{"formula": "K2Sr2Mo3O12", "sg": "P1", "xc": "r²SCAN", "shear elastic modulus [GPa]": 13.7, "modulus of elasticity [GPa]": 35}
{"formula": "Ba4CoTi3O11", "sg": "Cmm2", "xc": "r²SCAN", "formation energy from the elements [eV atom⁻¹]": -3.10}
{"formula": "YInTe2", "sg": "R-3m", "xc": "HSE", "cell volume per atom [Å³/atom]": 34.2}
{"formula": "Pm4N2Se3", "sg": "C2/m", "xc": "HSE", "remark": "4f levels left out", "computed smallest valence-to-conduction band separation at the same k-point [eV]": 2.03}
{"formula": "TlTbP2Se6", "sg": "P2_1", "xc": "HSE06+D3", "cell volume per atom [Å³/atom]": 24.7}
{"formula": "KVF6", "sg": "R-3", "xc": "r²SCAN+U", "reaction energy for F2 evolution [eV per molecule]": 3.93, "first-step weight loss due to F2 release [%]": 9.3}
{"formula": "Ca4PNCl2", "sg": "R-3m", "xc": "r²SCAN+rVV10", "formation energy from the elements [eV atom⁻¹]": -1.85}
{"formula": "UNF2", "sg": "Cmcm", "xc": "HSE", "computed smallest valence-to-conduction band separation at the same k-point [eV]": 2.24}
{"formula": "VReB", "sg": "Cmcm", "xc": "GGA-PBE", "total magnetic moment per atom [μB per atom]": 0.00}
{"formula": "CsV3Sn3Sb2", "sg": "P3m1", "xc": "GGA-PBEsol", "cell volume per atom [Å³/atom]": 26.8}
{"formula": "LuAlF6", "sg": "Imma", "xc": "HSE", "computed smallest valence-to-conduction band separation at the same k-point [eV]": 9.66}
{"formula": "K2Pd3S4", "sg": "Fmmm", "xc": "r²SCAN", "cell volume per atom [Å³/atom]": 23.6}
{"formula": "orthorhombic SrCuO2", "xc": "r²SCAN", "maximum local magnetic moment [Bohr magnetons]": 0.56, "magnetization [T]": 0.00, "energy of the lowest non-ferromagnetic order relative to the ferromagnetic state [meV per magnetic atom]": -10.3}
{"formula": "Ca5TeSe4", "sg": "I4/mmm", "xc": "HSE", "computed smallest valence-to-conduction band separation at the same k-point [eV]": 2.62}
{"formula": "Sc4Fe2PdHg", "sg": "R-3m", "xc": "r²SCAN", "cell volume per atom [Å³/atom]": 17.9}
{"formula": "MnFeBr4", "sg": "P21212", "xc": "r²SCAN+U+rVV10", "cell volume per atom [Å³/atom]": 25.6}
{"formula": "SrBe3O4", "sg": "P-62c", "xc": "DD-r²SCANH with spin-orbit coupling", "computed band gap [eV]": 7.40}
{"formula": "NaGeO(AsO4)", "sg": "Pnma", "xc": "r²SCAN", "computed smallest valence-to-conduction band separation at the same k-point [eV]": 2.49}
{"formula": "KRuO3", "sg": "R-3", "xc": "r²SCAN", "cell volume per atom [Å³/atom]": 14.5}
{"formula": "FeTaSe3", "sg": "P2_1/m", "xc": "r²SCAN+rVV10", "formation energy from the elements [eV atom⁻¹]": -0.70}
{"formula": "Mn3ZnGa", "sg": "I4mm", "xc": "r²SCAN", "theoretical density [g/cm3]": 7.01, "energy above the convex hull of competing phases [meV atom⁻¹]": 30, "energy of cohesion [eV atom⁻¹]": 2.92, "density of states at the Fermi level [per eV per atom]": 0.35}
{"formula": "WO3", "sg": "R3c", "measured": "WO3 (P21/c): volume 13.24 Å³/atom (diffraction)", "xc": "r²SCAN", "cell volume per atom [Å³/atom]": 13.5}
{"formula": "NaCuFe2S4", "sg": "Pmn21", "xc": "r²SCAN", "theoretical density [g/cm3]": 3.35, "energy above the convex hull of competing phases [meV atom⁻¹]": 25, "energy of cohesion [eV atom⁻¹]": 3.96}
{"formula": "ZnGe(PO4)2", "sg": "C2/m", "xc": "HSE", "cell volume per atom [Å³/atom]": 11.0}